Calculated properties

With PBEsol, we obtain for Cs2H6InTi in Fm-3m a D_calc of 4.205 g cm⁻³, an average distance from each atom to its closest neighbor of 2.211 angstrom, an a-axis lattice constant of 8.821 angstrom and an average distance from the Ti site to its 6 nearest neighbors of 1.906 angstrom. With PBE, we obtain for MnNbRu2 in Fm-3m a D_calc of 9.787 g cm⁻³, an average distance from each atom to its closest neighbor of 2.682 angstrom, an a-axis lattice constant of 6.193 angstrom and an average distance from the Mn site to its 8 nearest neighbors of 2.682 angstrom. With PBE, we obtain for AgInTe2 in R3m a D_calc of 5.631 g cm⁻³, an average distance from each atom to its closest neighbor of 2.800 angstrom, an a-axis lattice constant of 4.662 angstrom, a cell parameter along the c axis of 22.46 angstrom and an average distance from the In site to its 4 nearest neighbors of 2.909 angstrom. Measurements on AgInTe2 (chalcopyrite, I-42d) find a density of 6.12 g/cm³ (X-ray). Calculations on Al4C2Ge in R3m with PBE yield a D_calc of 3.303 g cm⁻³, an average distance from each atom to its closest neighbor of 2.137 angstrom, an a-axis lattice constant of 3.227 angstrom, a cell parameter along the c axis of 34.21 angstrom and an average distance from the Ge site to its 4 nearest neighbors of 2.944 angstrom. Calculations on CrPtSe2 in P-3m1 with PBE yield a D_calc of 9.144 g cm⁻³, an average distance from each atom to its closest neighbor of 2.626 angstrom, an a-axis lattice constant of 3.868 angstrom, a cell parameter along the c axis of 5.676 angstrom and an average distance from the Cr site to its 8 nearest neighbors of 2.664 angstrom. Calculations on PbZrS2F2 in P4mm with PBEsol yield a D_calc of 6.612 g cm⁻³, an average distance from each atom to its closest neighbor of 2.455 angstrom, an a-axis lattice constant of 3.677 angstrom, a cell parameter along the c axis of 7.441 angstrom and an average distance from the Pb site to its 9 nearest neighbors of 2.936 angstrom. With PBEsol, we obtain for InScSe3 in P63/mmc a D_calc of 5.022 g cm⁻³, an average distance from each atom to its closest neighbor of 2.647 angstrom, an a-axis lattice constant of 4.314 angstrom, a cell parameter along the c axis of 16.27 angstrom and an average distance from the Se site to the atoms in its nearest-neighbour shell of 2.720 angstrom. Calculations on O3PbSn in P4mm with rVV10 yield a D_calc of 8.599 g cm⁻³, an average distance from each atom to its closest neighbor of 2.173 angstrom, an a-axis lattice constant of 4.142 angstrom and an average distance from the Sn site to the atoms in its nearest-neighbour shell of 2.036 angstrom. In the lab, O3PbSn (phase not stated) shows a density of 8.1 g/cm³. With PBEsol, we obtain for ThMg2 in Fd-3m a D_calc of 6.155 g cm⁻³, an average distance from each atom to its closest neighbor of 3.163 angstrom, an a-axis lattice constant of 8.461 angstrom and an average distance from the Mg site to its 6 nearest neighbors of 2.991 angstrom. In experiments on ThMg2 (Fd-3m), a = 8.57 Å (β, MgCu2 type). With PBEsol, we obtain for Sr2HfNbO6 in P4/mmm a D_calc of 6.743 g cm⁻³, an average distance from each atom to its closest neighbor of 2.187 angstrom, an a-axis lattice constant of 4.056 angstrom, a cell parameter along the c axis of 8.123 angstrom and an average distance from the Hf site to its 6 nearest neighbors of 2.037 angstrom. With PBEsol, we obtain for CsCl-type GaRu a D_calc of 10.61 g cm⁻³, an average distance from each atom to its closest neighbor of 2.590 angstrom, an a-axis lattice constant of 2.990 angstrom and an average distance from the Ga site to its 8 nearest neighbors of 2.590 angstrom. Measurements on GaRu (Pm-3m) find a = 3.01 Å (diffraction). With PBEsol, we obtain for AgBeN in P21/c a D_calc of 6.323 g cm⁻³, an average distance from each atom to its closest neighbor of 1.829 angstrom, an a-axis lattice constant of 4.832 angstrom, a b-axis length of 5.196 angstrom, a cell parameter along the c axis of 5.538 angstrom and a conventional-cell β of 98.62 °.